First-principles data

Ta₂W₂Mo₃ in C2/m; PET-OMat-S (machine-learned potential); lowest optical phonon at the zone centre (negative if imaginary) 86.98 cm⁻¹
Ge₃Si in P4̄m2; Tersoff (force field); lowest optical phonon at the zone centre (negative if imaginary) 169.1 cm⁻¹
HfN in P6₃/mmc, uniaxial strain ε = +2.4% along [0001]; DFT-PBEsol; lowest optical phonon at the zone centre (negative if imaginary) 124.7 cm⁻¹
Ti2SiSn in Pmmm; PET-OMat-S (machine-learned potential); lowest optical phonon at the zone centre (negative if imaginary) 34.98 cm⁻¹
calcite-type GaBO3 in R-3c; DFT-PBE; lowest optical phonon at the zone centre (negative if imaginary) 205.6 cm⁻¹; mean electronic relative permittivity 3.720; long-wavelength refractive index (mean over directions) 1.929; birefringence (extraordinary less ordinary index) -0.117
Cd₂AsI in P3m1; r²SCAN+rVV10; lowest optical phonon at the zone centre (negative if imaginary) 27.98 cm⁻¹
CdHg₃Zn₂Te₆ in P3m1; Stillinger-Weber (force field); lowest optical phonon at the zone centre (negative if imaginary) 19.19 cm⁻¹
WMoSe₄ in Pmmn, uniaxial strain ε = -3% along [001]; PBE+D3(BJ); lowest optical phonon at the zone centre (negative if imaginary) 27.85 cm⁻¹
Pb2SSe in R-3m, +1.5% biaxial strain in the (0001) plane; DFT-PBEsol; lowest optical phonon at the zone centre (negative if imaginary) 44.81 cm⁻¹
Ga₂PAs in P4̄m2, (100)-plane biaxial strain: +1%, cell clamped out of plane; DFT-PBEsol; lowest optical phonon at the zone centre (negative if imaginary) 69.29 cm⁻¹
NbTi3O8 in C222; SevenNet-0 (machine-learned potential); lowest optical phonon at the zone centre (negative if imaginary) 92.25 cm⁻¹
NbP in I4₁md, biaxial ε∥ = +0.75%, (100) plane; DFT-PBE; lowest optical phonon at the zone centre (negative if imaginary) 176.9 cm⁻¹
tetragonal BaTiO₃, uniaxial strain ε = -2% along [100]; SevenNet-l3i5 (machine-learned potential); lowest optical phonon at the zone centre (negative if imaginary) -175.7 cm⁻¹
rock-salt LiH, uniaxial [111] strain of +1.6%, laterally clamped; DFT-PBEsol; lowest optical phonon at the zone centre (negative if imaginary) 611.6 cm⁻¹; mean electronic relative permittivity 4.683; long-wavelength refractive index (mean over directions) 2.164; birefringence (extraordinary less ordinary index) 0.000; vs observed: unstrained LiH (Fm-3m): electronic permittivity = 3.6 (table mostly at 300 K), refractive index = 1.9847 (at 589.2 nm, 298 K, prism refraction)
Ti2InC in P63/mmc; DFT (r2SCAN); lowest optical phonon at the zone centre (negative if imaginary) 67.22 cm⁻¹
GaN, (112̄0)-plane biaxial strain: +3%, cell clamped out of plane; DFT-PBEsol; lowest optical phonon at the zone centre (negative if imaginary) 152.2 cm⁻¹